When Hf3Ta2WN6 [P3m1] (+3% uniaxial strain along [11-20]) is calculated with r2SCAN, the a is 3.011 Å, the c-axis lattice parameter is 16.68 Å, the crystal density is 14.51 g/cm^3, the mean nearest-neighbor separation is 2.187 Å, the shortest N nearest-neighbour distance is 2.156 Å and the longest N–neighbour distance in the first coordination sphere is 2.348 Å.
We ran PBEsol on SnGe3SSe3 [Cm, no. 8] and found that its a is 13.42 Å, its lattice constant b is 3.952 Å, its c-axis lattice parameter is 6.860 Å, its crystal density is 5.611 g/cm^3, its mean nearest-neighbor separation is 2.652 Å and its β (conventional cell) is 99.81 degrees.
When ordered Mg0.5Zn0.5Pt3 [Fm-3m, no. 225] (-2.4% equibiaxial strain in (111)) is calculated with r2SCAN, the a is 7.751 Å, the crystal density is 18.00 g/cm^3, the mean nearest-neighbor separation is 2.699 Å, the shortest Mg nearest-neighbour distance is 2.699 Å, the longest Mg–neighbour distance in the first coordination sphere is 2.781 Å and the ε⊥ (normal to the (111) plane) is 1.979 %.
We ran r2SCAN on PtCr2WC [P4/mmm, no. 123] and found that its a is 3.943 Å, its c-axis lattice parameter is 4.077 Å, its crystal density is 12.96 g/cm^3, its mean nearest-neighbor separation is 2.148 Å, its shortest C nearest-neighbour distance is 1.972 Å and its longest C–neighbour distance in the first coordination sphere is 2.038 Å.
When C5H5NO3S (P21/c) is measured, a = 5.428 Å (single crystal, 298 K, single-crystal X-ray diffraction, on the paper's own axes). We ran r2SCAN+D3(BJ) on C5H5NO3S [P21/c, no. 14] and found that its a is 5.229 Å, its c-axis lattice parameter is 7.746 Å, its crystal density is 1.853 g/cm^3, its mean nearest-neighbor separation is 1.196 Å, its β (conventional cell) is 112.2 degrees and its shortest C nearest-neighbour distance is 1.078 Å.
As measured, In4Te3 (Pnnm) has a = 12.756, b = 15.63, c = 4.441 Å (diffraction, on the paper's own axes). When tetraindium tritelluride (In4Te3) [Pnnm, no. 58] (-1.5% equibiaxial strain in (100)) is calculated with r2SCAN, the a is 13.08 Å, the lattice constant b is 15.76 Å, the c-axis lattice parameter is 4.404 Å, the crystal density is 6.159 g/cm^3, the mean nearest-neighbor separation is 2.883 Å and the shortest In nearest-neighbour distance is 2.789 Å.
When Nb2AuCuAg4Te8 [I-4m2, no. 119] (at a pressure of 1.5 GPa) is calculated with HSE06, the a is 8.946 Å, the c-axis lattice parameter is 12.15 Å, the crystal density is 6.486 g/cm^3, the mean nearest-neighbor separation is 2.657 Å, the shortest Cu nearest-neighbour distance is 2.565 Å and the longest Cu–neighbour distance in the first coordination sphere is 2.565 Å.
We ran r2SCAN on Mo2W3Ta3 [Cmm2, no. 35] and found that its a is 3.196 Å, its lattice constant b is 4.582 Å, its c-axis lattice parameter is 18.05 Å, its crystal density is 16.17 g/cm^3 and its mean nearest-neighbor separation is 2.740 Å.
We ran r2SCAN+D3(BJ) on Sr2MgI6 [C2/m] and found that its a is 16.09 Å, its lattice constant b is 4.522 Å, its c-axis lattice parameter is 10.71 Å, its crystal density is 4.192 g/cm^3, its mean nearest-neighbor separation is 3.090 Å and its β (conventional cell) is 102.3 degrees.
Measurements on SiC (R3m) find a = 3.073, c = 37.7 Å (15R) and a density of 3.21 g/cm³ (15R). We ran r2SCAN on 15R-carborundum [R3m, no. 160] and found that its a is 3.077 Å, its c-axis lattice parameter is 37.77 Å, its crystal density is 3.225 g/cm^3, its mean nearest-neighbor separation is 1.884 Å, its shortest C nearest-neighbour distance is 1.883 Å and its longest C–neighbour distance in the first coordination sphere is 1.894 Å.
Experiment gives C16H30Si2 (P-1) a = 6.363, b = 8.963, c = 9.157 Å (single crystal, 178 K, single-crystal X-ray diffraction, on the paper's own axes). We ran r2SCAN+D3(BJ) on C16H30Si2 [P-1] (at 2 GPa) and found that its a is 5.828 Å, its c-axis lattice parameter is 8.574 Å, its crystal density is 1.240 g/cm^3, its mean nearest-neighbor separation is 1.148 Å, its shortest Si nearest-neighbour distance is 1.862 Å and its longest Si–neighbour distance in the first coordination sphere is 1.878 Å.
We ran r2SCAN+D3(BJ) on Ag8CuSn3 [P3m1] (at 1 GPa) (remark: doubtful: the k-mesh, or the interpolation on it, may be too coarse) and found that its a is 3.023 Å and its c-axis lattice parameter is 28.24 Å.
When Cu2PtAg [P2/c, no. 13] is calculated with r2SCAN, the a is 4.533 Å, the lattice constant b is 5.576 Å, the c-axis lattice parameter is 4.773 Å, the crystal density is 12.62 g/cm^3, the mean nearest-neighbor separation is 2.637 Å and the β (conventional cell) is 110.3 degrees.
When ordered GeSe0.6Te0.4 [C2/m, no. 12] (at a pressure of 1.5 GPa) is calculated with r2SCAN, the a is 13.42 Å, the lattice constant b is 4.047 Å, the c-axis lattice parameter is 9.860 Å, the crystal density is 6.090 g/cm^3 and the mean nearest-neighbor separation is 2.805 Å.
We ran r2SCAN on Al6CuRu2 [C2/c, no. 15] (ε_[010] = -0.5%, uniaxial) and found that its a is 7.165 Å, its lattice constant b is 12.29 Å, its c-axis lattice parameter is 7.117 Å, its crystal density is 4.808 g/cm^3, its mean nearest-neighbor separation is 2.507 Å and its shortest Ru nearest-neighbour distance is 2.502 Å.
We ran HSE06+D3 on monoclinic benzene (C6H6) (+1.5% equibiaxial strain in (001)) and found that its a is 5.718 Å, its lattice constant b is 5.646 Å, its c-axis lattice parameter is 7.746 Å, its crystal density is 1.117 g/cm^3, its mean nearest-neighbor separation is 1.083 Å and its shortest C nearest-neighbour distance is 1.083 Å.
When C4H4N8 (P21/c) is measured, a = 7.488, b = 5.266 Å (single crystal, 93 K, single-crystal X-ray diffraction, on the paper's own axes). When C4H4N8 [P21/c] (at 0.5 GPa) is calculated with HSE06+D3, the a is 7.375 Å, the lattice constant b is 5.253 Å, the c-axis lattice parameter is 9.253 Å, the crystal density is 1.679 g/cm^3, the mean nearest-neighbor separation is 1.182 Å and the shortest H nearest-neighbour distance is 1.073 Å.
We ran r2SCAN on Ga2Ag2SSe3 [P1, no. 1] and found that its a is 5.880 Å, its lattice constant b is 6.007 Å, its c-axis lattice parameter is 6.842 Å, its crystal density is 5.428 g/cm^3 and its mean nearest-neighbor separation is 2.400 Å.
In the lab, Cu3AsSe4 (I-42m) shows a density of 5.61 g/cm³. When Cu3AsSe4 [Fmm2, no. 42] is calculated with r2SCAN, the a is 7.869 Å, the lattice constant b is 7.870 Å, the c-axis lattice parameter is 11.07 Å, the crystal density is 5.636 g/cm^3 and the mean nearest-neighbor separation is 2.393 Å.
Measurements on HfO2 (phase not stated) find a density of 10.2 g/cm³. We ran HSE06 on ferroelectric orthorhombic hafnium(IV) oxide and found that its a is 5.245 Å, its lattice constant b is 5.034 Å, its c-axis lattice parameter is 5.061 Å, its crystal density is 10.46 g/cm^3, its mean nearest-neighbor separation is 2.062 Å and its shortest Hf nearest-neighbour distance is 2.035 Å.
We ran PBEsol on Fe12Al3Ga [Imm2] (no spin) and found that its a is 4.983 Å, its lattice constant b is 7.996 Å, its c-axis lattice parameter is 8.636 Å, its crystal density is 7.922 g/cm^3 and its mean nearest-neighbor separation is 2.457 Å.
We ran r2SCAN on Co3Fe7 [P3m1, no. 156] and found that its a is 2.497 Å, its c-axis lattice parameter is 21.53 Å, its crystal density is 8.110 g/cm^3 and its mean nearest-neighbor separation is 2.485 Å.
When chlorine azide (N3Cl) [Cmc21, no. 36] (at a pressure of 2 GPa) is calculated with HSE06+D3, the a is 5.484 Å, the lattice constant b is 11.38 Å, the c-axis lattice parameter is 4.016 Å, the crystal density is 2.053 g/cm^3, the mean nearest-neighbor separation is 1.303 Å and the shortest Cl nearest-neighbour distance is 1.716 Å.
When C3I3N3 [R-3c] (at 3 GPa) is calculated with HSE06+D3, the a is 7.627 Å, the c-axis lattice parameter is 20.57 Å, the crystal density is 4.411 g/cm^3 and the mean nearest-neighbor separation is 1.573 Å.